trigonal GaAl₂P₂As in P3m1 by GFN1-xTB (tight binding) => average volume per atom 21.9 A^3/atom
monoclinic Pd₅In in P2/m by r2SCAN => average volume per atom 15.6 A^3/atom
MgZrRhAl in F-43m by vdW-DF-cx => average volume per atom 16.5 A^3/atom
ilmenite-type MgGeO3 in R-3, -0.5% uniaxial strain along [0001] by rigid-ion Morse (force field) => average volume per atom 9.9 A^3/atom [measured: unstrained MgGeO3 (R-3): volume = 9.67 Å³/atom (diffraction)]
hexagonal Mg₃Sc₃Zn₂Al in P6̄2m by LDA => average volume per atom 18.8 A^3/atom
orthorhombic LaAgPdAu in Pmmm by TPSS => average volume per atom 20.9 A^3/atom
tetragonal BaRu₂Sb₂ in I4/mmm by r2SCAN => average volume per atom 24.6 A^3/atom
tetragonal Sr₂MnO₂Cl₂ in I4/mmm, uniaxially strained by +0.8% along [001] by r2SCAN+rVV10 => average volume per atom 18.4 A^3/atom
ZrHf2CuN in P4/mmm by HSEsol+SOC => average volume per atom 16.4 A^3/atom
triclinic SnHfSiGeO₇ in P1, uniaxially strained by -2.4% along [001] by rev-vdW-DF2 => average volume per atom 13.2 A^3/atom
B2 RuGa in Pm3̄m by PBEsol => average volume per atom 13.4 A^3/atom [measured: volume = 13.64 Å³/atom (diffraction)]
triclinic ordered TaAs₀.₂₅P₁.₇₅ in P1 by r2SCAN => average volume per atom 16.2 A^3/atom